In the lab, GeMg2Se4 (Pnma) shows a band gap of 2.02 eV (orthorhombic, single crystal). According to BLYP, olivine-type GeMg2Se4 has a theoretical E_gap of 1.29 eV. Measurements on PbWO4 (I41/a) find an optical gap of 4.3 eV (exciton peak from polarized reflectivity). According to DD-r2SCANH with spin-orbit coupling, stolzite (lead tungstate) (using the r²SCAN-relaxed structure) has a theoretical E_gap of 4.92 eV. At the DFT (LDA) level, S11Ta2Tl4 (No. 2) shows a theoretical E_gap of 1.14 eV. At the DFT-HSE06 level, sulvanite copper niobium sulfide (using the r²SCAN-relaxed structure) shows a theoretical E_gap of 2.63 eV. According to BLYP, columbite cobalt niobate has a theoretical E_gap of 0.45 eV. In the lab, TlSbS2 (P-1) shows a band gap of 1.42 eV (thermal gap, conductivity vs temperature). According to PBE0, weissbergite (thallium antimony sulfide) (No. 2) has a theoretical E_gap of 2.81 eV. According to HSE06+D3, ReCl3 (R-3m) has a theoretical E_gap of 1.51 eV. Measurements on CdS (P63mc) find a band gap of 2.42 eV (hexagonal). According to CAM-B3LYP, wurtzite CdS (P63mc) (on the r2SCAN+rVV10 structure) has a theoretical E_gap of 4.80 eV.